First-principles data

According to SCAN, Sr$_2$CaSe$_3$ [P$\bar{3}$m1] has an atomic volume of 29.1 Å^3/atom. At the DFT (r2SCAN) level, ordered Si$_{0.5}$Ge$_{0.5}$O$_2$ [I$\bar{4}$] shows an atomic volume of 15.3 Å^3/atom. At the r²SCAN+D3(BJ)-ATM level, Cs$_5$CuSb$_2$ [R$\bar{3}$m] shows an atomic volume of 43.7 Å^3/atom. At the Stillinger-Weber (force field) level, CdZn5S4Se2 [P3m1] (at 0.5 GPa) shows an atomic volume of 21.5 Å^3/atom. Measurements on MoNi4 (I4/m) find a volume of 11.66 Å³/atom (diffraction). According to DFT (PBEsol), MoNi4 [I4/m] has an atomic volume of 11.2 Å^3/atom. At the PBEsol+D3(BJ)-ATM level, Na$_2$LiN$_9$ [C2/m] shows an atomic volume of 12.6 Å^3/atom. At the PBEsol+D3 level, AlTe [R$\bar{3}$m] (-0.75% biaxial strain in the (0001) plane) shows an atomic volume of 29.6 Å^3/atom. At the DFT (r2SCAN) level, Sc$_3$Ni$_2$Ga [P4/mmm] shows an atomic volume of 16.6 Å^3/atom.